{"formula": "orthorhombic AsGa₂InP₂", "sg": "Imm2, #44", "xc": "HSE06@PBE", "calculated band gap [eV]": 1.16}
{"formula": "orthorhombic zirconium silicate (ZrSiO₄)", "sg": "Cmmm, #65", "xc": "GW (G0W0 from PBEsol)", "calculated band gap [eV]": 3.21, "experiment": "ZrSiO4 (body-centred tetragonal, I41/amd): band gap 6.5 eV (approximate)"}
{"formula": "anatase-type zirconia", "xc": "mBJ", "calculated band gap [eV]": 4.81, "experiment": "ZrO2 (P21/c): band gap 5.5 eV"}
{"formula": "orthorhombic Ag₂CoSn", "sg": "Pmm2, #25", "xc": "DFT-PBE", "calculated band gap [eV]": 0.00}
{"formula": "trigonal MgO₃Zn₂", "sg": "P3m1, #156", "case": "P = 6 GPa", "xc": "GW (G0W0 from PBE)", "calculated band gap [eV]": 2.77, "experiment": "MgO3Zn2 (alloy, P63mc): band gap 3.99 eV (film, optical transmission)"}
{"formula": "orthorhombic AlAsInP", "sg": "Pmm2, #25", "case": "ε_[100] = -2%, uniaxial", "xc": "DFT-PBEsol", "calculated band gap [eV]": 0.70}
{"formula": "orthorhombic Al₂Ti", "sg": "Cmcm, #63", "xc": "DFT-PBE", "calculated band gap [eV]": 0.00}
{"formula": "K2O", "sg": "Fm-3m", "xc": "DFT-r2SCAN", "calculated band gap [eV]": 2.55}
{"formula": "InTaC2", "sg": "P63mc", "xc": "DFT-r2SCAN", "calculated band gap [eV]": 0.90}
{"formula": "wurtzite GaN", "sg": "P63mc", "case": "on the lattice of AlN", "xc": "B3LYP", "calculated band gap [eV]": 4.30, "experiment": "unstrained GaN (P63mc): band gap 3.39 eV (300 K)"}
{"formula": "trigonal ClPZr", "sg": "P3m1, #156", "case": "-1.6% equibiaxial strain in (0001)", "xc": "GLLB-SC", "calculated band gap [eV]": 2.84}
{"formula": "monoclinic MgO₂Sn", "sg": "Pm, #6", "xc": "rev-vdW-DF2", "calculated band gap [eV]": 1.24}